Computed values

- Zr2AlC MAX phase (space group P63/mmc): HISS+SOC computed energy gap 0.0 eV
- RbClF (space group I4/mmm): MS0 computed energy gap 3.9 eV
- 4H-silicon carbide, -0.5% (10-10) biaxial strain: HSE06 computed energy gap 3.1 eV [experiment: unstrained SiC (4H, P63mc): band gap 3.23 eV (indirect)]
- InGa (space group P-6m2): PBEsol computed energy gap 0.0 eV
- TiNbCoAl5 (space group P4/mmm): PBEsol computed energy gap 0.0 eV
- Heusler ScPd2In (space group Fm-3m): HSE06 computed energy gap 0.0 eV
- Ba4Po3S (space group Pm-3m): DD-r²SCANH computed energy gap 2.8 eV
- CrVO4-type indium vanadate: r²SCAN0 computed energy gap 5.7 eV
- CaYGe2 (space group Amm2), on the lattice of CaYSi2: HSEsol computed energy gap 0.0 eV
- Li4OBrI (space group I4mm): DD-r²SCANH computed energy gap 6.7 eV
- wurtzite cadmium selenide (space group P63mc), -1% (10-10) biaxial strain: TPSS computed energy gap 0.8 eV [experiment: unstrained CdSe (α, P63mc): band gap 1.74 eV (298 K)]
- LiZn2GaSe4 (space group I-42m): v2-sregTM computed energy gap 2.0 eV
- YSeH (space group P63/mmc): LDA computed energy gap 1.7 eV
- FrK3Br4 (space group Cmmm), constrained to the FrK3Cl4 lattice: HSE06 computed energy gap 5.5 eV
- Pd6CuAu2Zn3 (space group Cmmm): HSEsol computed energy gap 0.0 eV
- TaNb3Mo3Al (space group R3): HSE06 computed energy gap 0.0 eV
- BeCd3Se4 (space group P-43m): evGW0@r²SCAN computed energy gap 2.2 eV
- MgZn5S6 (space group P3m1): DD-r²SCANH computed energy gap 4.1 eV
- IST (space group Immm): vdW-DF2 computed energy gap 0.0 eV
- CaIrO3-type magnesium metagermanate, +2.25% uniaxial deformation along [010], cell otherwise fixed: PBEsol computed energy gap 2.6 eV [experiment: unstrained MgGeO3 (Pbca): optical gap 5.68 eV (polycrystal, 295 K, diffuse reflectance)]
- CdY3N (space group Pmmm): HSE06 computed energy gap 0.0 eV
- LuAl (space group Pm-3m), +1.6% uniaxial strain along [001], other dimensions held: HSE06 computed energy gap 0.0 eV
- BaSrSeSO8 (space group P3m1), -0.5% (10-10) biaxial strain: PBEsol computed energy gap 4.1 eV
- alpha-silver gallium oxide (space group R-3m), +2% uniaxial deformation along [11-20]: DD-r²SCANH computed energy gap 2.5 eV [experiment: unstrained AgGaO2 (α, delafossite, R-3m): band gap 2.38 eV]
- WSi3C4 (space group Amm2), -1.5% (001) biaxial strain: HSE12s computed energy gap 0.0 eV
- Ti3Pt2NiGa3 (space group P-62m): r²SCAN-L computed energy gap 0.0 eV
- CsGeO6I (space group P312): HSE06 computed energy gap 4.7 eV
- Mg3ZnSe4 (space group R-3m): HSE06 computed energy gap 1.8 eV
- nickel disilicide (space group Cmce): HSE06 computed energy gap 0.0 eV
- Zr2SnS5Se (space group P3m1), at p = 1 GPa: HSE06+D3(BJ) computed energy gap 1.0 eV
- TaMo2 (space group Fd-3m): AM05 computed energy gap 0.0 eV
- ZnCdS2 (space group Pmc21): BLYP computed energy gap 1.5 eV